DFT results

[CHGNet 0.3.0 (machine-learned potential)] wurtzite SiC: cell volume per atom = 10.5 Å^3/atom [measured: volume = 10.34 Å³/atom (diffraction)]
[CHGNet 0.3.0 (machine-learned potential)] L12 TaIr3 (Pm-3m), +0.75% isotropic strain within the (001) plane: cell volume per atom = 15.2 Å^3/atom [measured: unstrained TaIr3 (Pm-3m): volume = 14.70 Å³/atom (diffraction)]
[r2SCAN+rVV10] TiCrN2 (R-3m) (remark: doubtful): cell volume per atom = 9.2 Å^3/atom
[PBE] La2NiLiSb4 (P-4m2): cell volume per atom = 25.1 Å^3/atom
[EAM (force field)] MgAgCu (Imma), +2% axial strain in the [010] direction: cell volume per atom = 17.6 Å^3/atom
[MACE-MPA-0 (machine-learned potential)] Na2Cu2TeO6 (C2/m), +1% axial strain in the [001] direction: cell volume per atom = 13.2 Å^3/atom [measured: unstrained Na2Cu2TeO6 (C2/m): volume = 12.23 Å³/atom (200 K, diffraction)]
[rev-vdW-DF2] PbSi3C3Sn (P3m1), +1.5% uniaxial strain along [11-20] (remark: doubtful: the cells may differ in a second way, such as a distortion that only some of them made, so their differences needn't come from the stated change): cell volume per atom = 15.6 Å^3/atom
[GFN1-xTB (tight binding)] As2AlB3N6 (P3m1): cell volume per atom = 10.8 Å^3/atom
[LDA] NiAs-type MoN, +1% axial strain in the [1-100] direction: cell volume per atom = 9.7 Å^3/atom [measured: unstrained MoN (P63mc): volume = 10.01 Å³/atom (diffraction)]
[PBEsol] AgCd2InS4 (Pmn21): cell volume per atom = 24.3 Å^3/atom
[MEAM (force field)] TiN, P = 6 GPa: cell volume per atom = 9.4 Å^3/atom [measured: TiN (Fm-3m) at ambient pressure: volume = 9.51 Å³/atom (diffraction)]
[PET-OMat-S (machine-learned potential)] PdNiSi2 (Pmn21): cell volume per atom = 13.6 Å^3/atom